First-principles data

| crystal | symmetry | method | average volume per atom [Å^3/atom] | expt. |
|---|---|---|---|---|
| Ba2Sc2Bi2S | I4/mmm | r²SCAN+rVV10 | 31 | - |
| MgVP2O7 | P-1 | r²SCAN+U | 11 | - |
| Tl2NpI2Cl4 | C2/m | r²SCAN+rVV10 | 34 | - |
| BaAu2SnTe4 | I222 | r²SCAN+rVV10 | 34 | - |
| GaSnCl3 | R-3 | r²SCAN+rVV10 | 28 | - |
| Na3Pm2TmSe6 | C2/m | r²SCAN+rVV10 | 26 | - |
| CsBC4N4 | I41/a | r²SCAN | 20 | volume 20.44 Å³/atom (293 K, diffraction) |
| CaN2Br2 | C2/m | r²SCAN+rVV10 | 29 | - |